Calculated properties

At the HSE06 level, RbCo2TeO6 (space group C2) shows a calculated band gap Eg of 3.70 eV.
According to r²SCAN, KHgF₃ (space group P4/mmm, no. 123) has an atomic volume of 16.6 Å³/atom. When KHgF3 (Cmmm) is measured, the volume is 17.15 Å³/atom (diffraction).
At the r²SCAN level, Cu₃Al₄ZrO₁₂ (space group Im3̄, no. 204) shows a calculated band gap Eg of 0.00 eV.
At the r²SCAN+U level, KFe₂OF₅ (space group P4/mmm, no. 123) shows a crystallographic density Dx of 3.58 g/cm³.